compound & symmetry & case & functional & remark & volume per atom [Å³/atom] & experimental value \\
\hline
CuTi & P$\bar{6}$m2 & pressurized to 4.5 GPa & r2SCAN meta-GGA & - & 13.7 & CuTi (P4/mmm) at ambient pressure: volume 14.08 Å³/atom (diffraction) \\
Mo$_3$Si & Fm$\bar{3}$m & - & PET-OMat-S (machine-learned potential) & - & 14.9 & Mo3Si (Pm-3n): volume 14.61 Å³/atom (diffraction) \\
Pr$_2$CuS$_4$ & #139 & at 3 GPa & GGA-PBEsol & - & 19.5 & - \\
Ga$_2$CuLa & Cmmm & pressurized to 9 GPa & r2SCAN meta-GGA & - & 18.6 & - \\
ZnMg$_3$S$_4$ & Pm$\bar{3}$m & - & PBE+D3(BJ) & - & 16.8 & - \\
RbCl$_3$ & I4/mmm & - & PET-MAD-S 1.6 (machine-learned potential) & doubtful: it relaxed to a cell whose proportions differ from the given one's by over 8% & 29.4 & - \\
LiAu & P6$_3$/mmc & - & PET-OMAD-S (machine-learned potential) & - & 18.0 & - \\
ThFe2 & Fd-3m & at 6 GPa & r2SCAN meta-GGA & - & 16.5 & ThFe2 (I4/mmm) at ambient pressure: volume 26.69 Å³/atom (diffraction) \\
8H-SiC & - & ε$_{biax}$ = -0.75% in the (0001) plane & GFN1-xTB (tight binding) & - & 11.1 & unstrained SiC (8-layer polytype, P63mc): volume 10.34 Å³/atom (diffraction) \\
PbSnSSe & Pmm2 & - & GGA-PBEsol & - & 26.5 & - \\
B2 FeCo & Pm$\bar{3}$m & +0.8% [001] uniaxial strain & SevenNet-l3i5 (machine-learned potential) & - & 11.5 & unstrained FeCo (Pm-3m): volume 11.66 Å³/atom (diffraction) \\
In2PAs & P3m1 & - & PBE+D3 & - & 27.6 & - \\
AgK$_5$S$_3$ & P$\bar{6}$2m & ε$_{biax}$ = -1.5% in the (0001) plane & GGA-PBEsol & - & 31.1 & - \\
GeSi$_2$O$_6$ & C222 & - & PET-OMat-S (machine-learned potential) & - & 14.9 & - \\
WTiN$_2$ & R$\bar{3}$m & pressurized to 6 GPa & PET-OMat-S (machine-learned potential) & - & 9.8 & - \\
ZrMoSi4 & P2 & -0.8% biaxial strain in the (010) plane & MACE-MPA-0 (machine-learned potential) & - & 14.8 & - \\